DFT results

Formula; Space group; Case; Theory; Remark; Result; lab value
HfO₂; Pca2₁, no. 29; -; PBE; doubtful: it includes the strain energy of another functional's geometry; energy difference ΔE with respect to the fluorite structure -55.26 meV per atom; -
PbTlCl₂Br; Pmma, no. 51; under 1.5 GPa; PBEsol; -; "longest center-to-vertex distance in the Cl coordination polyhedron 3.129 Å; ΔV/V -7.699 %"; -
coesite (SiO₂); -; -3% (001) biaxial strain; Vashishta (force field); -; "E_strain 6.477 meV per atom; average in-plane normal stress (+ tensile, − compressive) -3.035 GPa"; -
Cr₂CdO₅; Cmcm, no. 63; -; PBE+U; -; "unit-cell parameter a 3.651 Å; lattice constant b 10.21 Å; c 10.63 Å"; -
SnSi3C2Ge2; Amm2; at 6 GPa; PBEsol; -; "longest center-to-vertex distance in the Si coordination polyhedron 1.999 Å; ΔV/V -5.014 %"; -
In3N2P; P3m1; -; PBEsol; -; "calculated density 6.110 g/cc; average distance from each atom to its closest neighbor 2.238 Å; unit-cell parameter a 3.710 Å; c 18.40 Å"; -
ZnO; P4₂/mnm, no. 136; -; MACE-MPA-0 (machine-learned potential); -; volume 13.0 Å³/atom; ZnO (P63mc): volume 11.90 Å³/atom (293 K, diffraction)
Mo₂W₂Nb; Fmmm, no. 69; +2% (100) biaxial strain; PBEsol; -; "unit-cell parameter a 3.117 Å; lattice constant b 4.565 Å; c 22.88 Å; calculated density 13.31 g/cc; average distance from each atom to its closest neighbor 2.733 Å; d_min(Nb–first shell) 2.764 Å"; -
Hf₂Y₂O₇ pyrochlore; -; under 8 GPa; SevenNet-0 (machine-learned potential); -; volume 12.7 Å³/atom; -
beta-Ti; -; -; r2SCAN; -; "near-Fermi-level density of states (DOS, window half-width ≈ 0.2 eV) 2.213 states/eV per atom; mean carrier speed at the Fermi energy 2.958 10⁵ m/s; elastic constant C11 88.68 GPa; elastic constant C12 124.0 GPa; elastic constant C44 43.92 GPa"; -
NbV₂MoC₄; Pmm2, no. 25; under 5 GPa; r2SCAN; -; "unit-cell parameter a 2.896 Å; lattice constant b 5.505 Å; c 5.003 Å; calculated density 7.054 g/cc; average distance from each atom to its closest neighbor 2.124 Å; V-site bond length averaged over the 6 nearest neighbours 2.136 Å"; -
ordered Ga₀.₄Al₀.₆P₀.₄As₀.₆; Imm2, no. 44; -1% (100) biaxial strain; PBE; -; volume 22.1 Å³/atom; -